Calculated properties

Q: What does HLE16 give for the neutral sulfur vacancy (VS) (site 2 of 4) in a sheet of Hf₃PtS₈ (36 atoms per supercell)?
A: The VBM depth below vacuum is 7.44 eV.

Q: What does r²SCAN+rVV10 give for neutral antisite tin on the indium sublattice (SnIn) in In₂SnMoO₈ [Cmmm, #65] (24 atoms per supercell) (remark: doubtful: a missing or small moment may come from starting with too little spin, or none)?
A: The total spin magnetic moment of the cell is 0.000 μB and the maximum local spin moment is 0.002 μB.

Task: estimate the r2SCAN meta-GGA result for the neutral cobalt vacancy (VCo) in HfCoNi₄ [F4̄3m, #216] (24 atoms per supercell).
Answer: DOS within ~0.4 eV of EF 0.811 states/eV per atom, spin polarization near EF -34.61 %, total spin magnetic moment of the cell 8.71 μB and maximum local spin moment 1.777 μB

Task: estimate the r²SCAN+D3(BJ) result for the (100) surface of CuIn2AsS2 [I-4m2] (6.1 Å film).
Answer: surface energy 0.75 J/m^2

Task: estimate the vdW-DF3-opt1 result for a niobium-for-tantalum substitution (NbTa) in TaRuPd₂ [P4/mmm, #123] (substitution level 1/8).
Answer: DOS within ~0.4 eV of EF 0.673 states/eV per atom

Q: What does DFT (PBEsol) give for the neutral indium vacancy (VIn) (next to 1 N) in In₃Ga₃N₄As₂ [Cm, #8] (36 atoms per supercell)?
A: The DOS within ~0.4 eV of EF is 0.121 states/eV per atom.

Task: estimate the r2SCAN meta-GGA result for the (100) surface of Zr2PtGa2 [P4/mbm] (9.7 Å film).
Answer: DOS within ~0.2 eV of EF 0.643 states/eV per atom

Task: estimate the r2SCAN meta-GGA result for Ti₃Ru₄Al [Pmmm, #47].
Answer: a 3.056 Å, b-axis length 4.295 Å and c lattice constant 8.606 Å

In experiments on ZrS2 (1T, P-3m1), the band gap is 1.7 eV.
Task: estimate the HISS result for ZrS₂ (zirconium(IV) sulfide) [P2₁/m, #11].
Answer: theoretical band gap Eg 2.22 eV

Task: estimate the DFT (PBEsol) result for ordered ZnS₀.₇₅Te₀.₂₅ [P4̄m2, #115].
Answer: a 3.928 Å and c lattice constant 10.99 Å

Task: estimate the PBEsol+DMFT result for a lead-for-iron substitution (PbFe) (next to 4 Fe and 4 Si) in gupeiite (triiron silicide) (substitution level 1/24).
Answer: largest persistent d-electron local moment in the paramagnet 2.376 μB and largest instantaneous d-shell magnetic moment 2.629 μB

Task: estimate the OFR2 result for CaCuPtGe2 [I-4m2].
Answer: DOS within ~0.2 eV of EF 0.452 states/eV per atom

Q: What does DFT (PBEsol) give for a copper-for-scandium substitution (CuSc) (site 2 of 2) in Sc₂S₃ (scandium sesquisulfide) [Fddd, #70] (substitution level 1/16)?
A: The substitutional energy is 6.28 eV.

Q: What does DFT (PBEsol) give for Bi₅Se₈(001) surface [F4̄3m, #216] (17.9 Å thick layer)?
A: The DOS within ~0.2 eV of EF is 0.422 states/eV per atom.

Q: What does r2SCAN meta-GGA give for Zr₂NiCu(010) surface [P2₁/m, #11] (8.3 Å thick layer)?
A: The WF is 3.85 eV.

Q: What does PET-OMat-S (machine-learned potential) give for CoPt₄(110) surface [I4/m, #87] (4.3 Å thick layer)?
A: The surface energy is 2.24 J/m^2.

Q: What does DFT-LDA give for Al2PAs [P3m1]?
A: The theoretical max. energy gap near EF is 1.523 eV and the theoretical E_gap (HOMO-LUMO) is 1.523 eV.

Q: What does DFT (PBEsol) give for the neutral carbon vacancy (VC) in Nb₄InGaC₂ [P6̄m2, #187] (32-atom cell, chemical potentials of the pure elements)?
A: The defect formation enthalpy ΔHf is 2.74 eV.

Task: estimate the r2SCAN meta-GGA result for a lithium-for-silver substitution (LiAg) in chalcopyrite silver aluminium selenide [I4̄2d, #122] (substitution level 1/8).
Answer: a 5.985 Å, c lattice constant 10.90 Å, average of the 4 shortest interatomic distances from the doping site 2.583 Å and lattice volume change on a per-atom basis -0.675 %

Task: estimate the HISS result for Al substituting for Fe in FePd2Ni5 [Pbam] (1 in 4).
Answer: DOS within ~0.4 eV of EF 0.208 states/eV per atom, spin polarization near EF -21.56 %, total spin magnetic moment of the cell 30.34 μB and maximum local spin moment 3.523 μB

Q: What does MACE-MPA-0 (machine-learned potential) give for BeSe₂ [Pa3̄, #205]?
A: The atomic volume is 17.7 Å³/atom.

Task: estimate the r2SCAN meta-GGA result for the (111) surface of Pd3Ag [Pm-3m] (4.5 Å film).
Answer: WF 5.03 eV

Q: What does HSE06 hybrid DFT give for a neutral Nb-on-Mo antisite in NbMoCN [P-6m2] (32-atom cell)?
A: The DOS within ~0.4 eV of EF is 0.301 states/eV per atom.

Q: What does MACE-MPA-0 (machine-learned potential) give for Ag substituting for Mg in Mg2Rh5ZnB2 [P4/mbm] (1 in 8)?
A: The substitutional energy is 1.89 eV.

Task: estimate the DFT (PBEsol) result for PbSn₂SSe₂ [Fmmm, #69].
Answer: incompressibility 56 GPa

Q: What does AM05 give for PdNi2Sn4 [R-3m]?
A: The DOS within ~0.2 eV of EF is 0.357 states/eV per atom.

Task: estimate the r2SCAN meta-GGA result for a silicon-for-arsenic substitution (SiAs) in RaCd₂As₂ [P3̄m1, #164] (16.7% Si-doped).
Answer: theoretical max. energy gap near EF 0.381 eV and theoretical E_gap (HOMO-LUMO) 0.000 eV

Q: What does r2SCAN meta-GGA give for Ga3Al2As5 [C2/m]?
A: The ρ is 5.661 g/cm3, the mean NN distance is 2.630 Å, the a is 12.42 Å, the b-axis length is 3.752 Å, the c lattice constant is 9.277 Å and the β angle of the conventional unit cell is 120.0 deg.

Task: estimate the PET-OMat-S (machine-learned potential) result for the neutral silver vacancy (VAg) (site 1 of 2) in Ba₄Ag₂O [P2₁/m, #11] (28-atom cell, chemical potentials of the pure elements).
Answer: defect formation enthalpy ΔHf 0.55 eV

Q: What does DFT (PBEsol) give for the (101) surface of Co4Cu [I4/m] (8.9 Å film)?
A: The WF is 4.34 eV.

Task: estimate the DFT (PBEsol) result for MnFe₃Co [Cm, #8].
Answer: DOS within ~0.2 eV of EF 1.238 states/eV per atom, spin polarization near EF 19.12 %, G_VRH 101.8 GPa, polycrystalline Young's modulus (Hill) 263.5 GPa, maximum local spin moment 2.305 μB and Poisson's ratio from the Hill-averaged bulk and shear moduli 0.294

Task: estimate the r²SCAN+rVV10 result for a (100)-oriented surface of Na₂CrO₄ (disodium chromate) [I4̄2m, #121] (11.0 Å thick layer).
Answer: electron affinity χ 3.80 eV